First-principles data

Calculations on NiCoFe₂ (P3m1) with PBE yield a V/N of 11.4 Å^3/atom.
Calculations on B2 AlIr (-3% [111] uniaxial strain) with LDA yield a V/N of 13.0 Å^3/atom.
Calculations on NbTaO₅ (P2₁/m) with PBEsol yield a V/N of 13.8 Å^3/atom.
With PET-OMat-S (machine-learned potential), we obtain for Zr₅Hf₂N₇ (C2/m) (biaxially strained by +2.4% in the (010) plane) a V/N of 12.4 Å^3/atom.
With CHGNet 0.3.0 (machine-learned potential), we obtain for CdKI₃ (Pm3̄m) a V/N of 43.2 Å^3/atom.
Calculations on Al2RuFeO6 (R3) (+1.5% biaxial strain in the (0001) plane) with PET-OMat-S (machine-learned potential) yield a V/N of 10.0 Å^3/atom.
With LDA, we obtain for Nb₇HfN₈ (P2/m) a V/N of 10.5 Å^3/atom.
Calculations on AgLaO₂ (P6₃/mmc) (pressure: 20 GPa) with SevenNet-l3i5 (machine-learned potential) yield a V/N of 16.8 Å^3/atom.
Calculations on SnGe2O6 (C222) (at 2.5 GPa) with SCAN yield a V/N of 17.7 Å^3/atom.
With PBEsol, we obtain for InScO₃ (R32) (biaxially strained by +3% in the (0001) plane) a V/N of 12.5 Å^3/atom.
With MACE-MPA-0 (machine-learned potential), we obtain for SnTi₂BaO₆ (P4/mmm) a V/N of 12.8 Å^3/atom.
With PBE, we obtain for B2 ScRu (Pm-3m) (-1.5% uniaxial strain along [110]) a V/N of 16.4 Å^3/atom. Measurements on unstrained ScRu (Pm-3m) find a volume of 16.43 Å³/atom (diffraction).
With PBEsol, we obtain for LaMnO3 (R-3) (remark: not the ground state) a V/N of 11.6 Å^3/atom. Measurements on LaMnO3 (Pnma) find a volume of 12.12 Å³/atom (diffraction).
Calculations on TiWTa₄C₆ (C2/m) (biaxially strained by -1.2% in the (100) plane) with r2SCAN yield a V/N of 10.7 Å^3/atom.
Calculations on SnBa₂O₄ (I4/mmm) with PBE yield a V/N of 17.1 Å^3/atom. As measured, it has a volume of 16.17 Å³/atom (diffraction).
With PET-OMat-S+D3(BJ) (machine-learned potential), we obtain for In4B3P7 (Cm) a V/N of 18.4 Å^3/atom.